DFT results

The (001) surface plane of orthorhombic antiperovskite Ba3GeO (film thickness 11.2 Å) was studied in HISS, where its electron affinity (EA) equals 1.48 eV. HoAu2 (I4/mmm) was studied in WC, where its maximum spin magnetic moment on a single atom equals 3.637 μ_B. In experiments on it, the ordered moment is 6.4 μB (for Ho, neutron powder diffraction). A neutral silicon monovacancy (VSi) (site 3 of 4) in NiPd3Si4 (Pm) (relative to the pure elements, supercell of 32 atoms) was studied in AM05 (remark: doubtful: it includes the strain energy of another functional's geometry), where its E_form equals 1.35 eV. A copper-for-germanium substitution (CuGe) in germanium disulfide (I-42d) (site fraction 1/10) was studied in r²SCAN, where its length of lattice vector a equals 5.703 angstrom, its unit-cell parameter c equals 8.767 angstrom, its mean dopant-site bond length (CN = 4) equals 2.210 angstrom and its change in average atomic volume equals -1.603 %. Neutral antisite selenium on the tungsten sublattice (Se_W) (next to 6 S) in VW3S6Se2 (Imm2) (relative to the pure elements, supercell of 24 atoms) was studied in HSE06+D3(BJ) (remark: doubtful: it includes the strain energy of another functional's geometry), where its E_form equals 4.86 eV. Within HSE, the (110) surface plane of Al4Co5W (P4/mmm) (film thickness 7.8 Å) (remark: doubtful: it includes the strain energy of another functional's geometry) is found to have a surface energy of 2.75 J/m². A tantalum-for-strontium substitution (TaSr) in SrBa2Ge6 (Immm) (site fraction 1/4) was studied in TM, where its DOS within ~0.4 eV of EF equals 0.288 states/eV per atom. Within HSE, Ga2Os2LaC (P4/mmm) is found to have a DOS within ~0.4 eV of EF of 0.387 states/eV per atom. Within optB88-vdW, the (110) surface plane of InIrY2 (P4/mmm) (film thickness 12.1 Å) is found to have a work function of 3.09 eV. The (100) surface of NbAuAl (I4mm) (8.9 Å film) was studied in r2SCAN+SOC, where its DOS within ~0.2 eV of EF equals 0.555 states/eV per atom. Within r²SCAN, CoSb2O6 (P-31m) (remark: not the ground state) is found to have a formation enthalpy of -1.50 eV atom⁻¹. Within r2SCAN+SOC, the (100) surface plane of GaIn4P4Sb (Imm2) (film thickness 8.4 Å) (remark: doubtful: it includes the strain energy of another functional's geometry) is found to have a surface energy of 0.61 J/m².